At the PBE level, HfZr2Mn2Ge6 (space group Pmmn, orthorhombic) shows a magnetic moment per atom of 0.35 μB/atom.

At the PBE level, CdMnSe2 (space group R-3m, rhombohedral) (uniaxial strain ∥ [0001]: -1.5%) shows a magnetic moment per atom of 0.00 μB/atom.

According to PBE, MnCo4Ni11Al4 (space group P4/mmm, tetragonal) has a magnetic moment per atom of 0.22 μB/atom.

According to PW91, FePtPdNi (space group Pmmm, orthorhombic) has a magnetic moment per atom of 1.17 μB/atom.

According to PBEsol, Fe2CoPtB4 (space group Pm) (on the lattice of Fe2CoNiB4) has a magnetic moment per atom of 0.11 μB/atom.

At the PBEsol level, MnGe3Se3Te (space group P4/mmm, tetragonal) (remark: not the ground state) shows a magnetic moment per atom of 0.62 μB/atom.

According to PBEsol, NiCoIn (space group P63/mmc, hexagonal) (with the lattice vectors of NiAuIn) has a magnetic moment per atom of 0.54 μB/atom.

At the LDA level, CsMn2P2 (space group I4/mmm) (spins ferromagnetic) shows a magnetic moment per atom of 0.73 μB/atom.

At the PBE+D3(BJ) level, VSSe (space group P-6m2) (-1% biaxial strain in the (0001) plane) shows a magnetic moment per atom of 0.25 μB/atom.

In experiments on unstrained Cu2MnSnS4 (I-42m), the saturation moment per atom is 0.5875 μB (in a saturating field, 1.4 K, vibrating-sample magnetometry). According to PBE, stannite Cu2MnSnS4 (uniaxial strain ∥ [100]: +0.75%) has a magnetic moment per atom of 0.61 μB/atom.

At the PBEsol level, Ni4Cu3Sn7 (space group P3m1, trigonal) (with the lattice vectors of Ni4Cu3In7) shows a magnetic moment per atom of 0.04 μB/atom.

At the r²SCAN level, FeSe (space group Cmme) (+0.5% biaxial strain in the (001) plane) shows a magnetic moment per atom of 0.00 μB/atom.

According to LDA+U, ordered MnZr0.5Ti0.5O3 (space group R3, rhombohedral) has a magnetic moment per atom of 0.00 μB/atom.

According to WC, Co10NiIr (space group P3m1, trigonal) has a magnetic moment per atom of 1.44 μB/atom.

According to LDA, Fe2Co3Cu3 (space group P4mm, tetragonal) (+3.6% biaxial strain parallel to (001)) has a magnetic moment per atom of 1.23 μB/atom.

In the lab, unstrained Fe0.333Co0.333Ni0.333 (alloy, Fm-3m) shows a saturation moment per atom of 1.702 μB (5 K, SQUID magnetometry). According to WC, FeCoNi (space group P2/m, monoclinic) (uniaxial strain ∥ [001]: -1.6%) has a magnetic moment per atom of 1.62 μB/atom.

Experiment gives NiPt (disordered, Fm-3m) a saturation moment per atom of 0.25 μB (disordered, vibrating sample magnetometer). At the PBEsol level, NiPt (space group R-3m, rhombohedral) shows a magnetic moment per atom of 0.49 μB/atom.

At the revPBE level, SrMn2O3 (space group Cmmm, orthorhombic) shows a magnetic moment per atom of 1.15 μB/atom.

According to PBE, Mn6IrCoN2 (space group Fm-3m, cubic) has a magnetic moment per atom of 0.95 μB/atom.

According to LDA+U, CsRbMnHgF6 (space group P4/nmm, tetragonal) has a magnetic moment per atom of 0.30 μB/atom.

According to PW91+U, Ag2CoSnO4 (space group C2/m) (spins ferromagnetic) has a magnetic moment per atom of 0.38 μB/atom.

According to HSE06+D3(BJ), VOCl (space group Pmmn, orthorhombic) (+2.25% biaxial strain parallel to (001)) has a magnetic moment per atom of 0.67 μB/atom.

According to PBE, TiPtAl2 (space group Fm-3m) (-1% uniaxial strain along [110]) has a magnetic moment per atom of 0.53 μB/atom.

According to PBE+U, VWO5 (space group Pmn21, orthorhombic) (FM spin arrangement) has a magnetic moment per atom of 0.14 μB/atom.

At the PBE level, Sr2Ni2In (space group C2/c, monoclinic) shows a magnetic moment per atom of 0.00 μB/atom.

At the LDA+U level, InMnO3 (space group P63/mmc, hexagonal) (AFM, alternating (0001) planes) shows a magnetic moment per atom of 0.00 μB/atom.

At the r²SCAN level, CeCuBi (space group F-43m, cubic) shows a magnetic moment per atom of 0.35 μB/atom.

In the lab, SrRuO3 (orthorhombic) shows a saturation moment per atom of 0.28 μB (low temperature). According to PBE, SrRuO3 (space group P4/mbm) has a magnetic moment per atom of 0.34 μB/atom.

At the PBE level, MnRu2Si (space group Fm-3m, cubic) (with the lattice vectors of MnCo2Si) shows a magnetic moment per atom of 0.72 μB/atom.

According to PBEsol, MoCu2Al (space group F-43m, cubic) (with the lattice vectors of NiCu2Al) (remark: doubtful) has a magnetic moment per atom of 0.14 μB/atom.

At the PBE+U level, Li3Fe3MnO8 (space group R-3m, rhombohedral) shows a magnetic moment per atom of 0.80 μB/atom.

At the PBE level, Ti2S2Te (space group I41md, tetragonal) (with the lattice vectors of Ga2S2Te) shows a magnetic moment per atom of 0.38 μB/atom.